Task: estimate the DFT-LDA result for a substitutional Ir impurity at the Ru site in CaRuBN [P4/nmm] (25% Ir).
Answer: density of states within about 0.4 eV of the Fermi energy 0.476 states/eV per atom

Task: estimate the DFT (PBEsol) result for Au$_2$In [I4/mcm] (remark: without LO-TO splitting).
Answer: highest phonon wavenumber at q = 0 (without LO–TO splitting) 174 cm⁻¹

Q: What does r2SCAN meta-GGA give for a neutral F self-interstitial in Rb$_2$CrF$_5$ [P4/mmm] (32-atom cell)?
A: The largest displacement of a host atom is 0.406 Å.

Task: estimate the r2SCAN meta-GGA result for the (100) surface of GeO2 [Pnma] (9.7 Å film).
Answer: surface energy per unit area 1.32 J m-2

Task: estimate the N12-SX result for the (10$\bar{1}$0) RbTlI$_2$ surface [R$\bar{3}$m] (4.3 Å film).
Answer: electron affinity 3.09 eV

Q: What does r2SCAN meta-GGA give for Li substituting for Zn (6-fold site) in YNiZn4 [P-6m2] (1 in 24)?
A: The density of states within about 0.4 eV of the Fermi energy is 0.524 states/eV per atom.

Q: What does HSE12 give for BaMg$_5$Ga$_2$ [Immm]?
A: The calculated energy gap is 0.00 eV.

Q: What does SevenNet-l3i5 (machine-learned potential) give for MnP-type iridium monosilicide [Pnma]?
A: The volume is 14.3 Å^3/atom.
Measurements on IrSi (Pnma) find a volume of 13.99 Å³/atom (diffraction).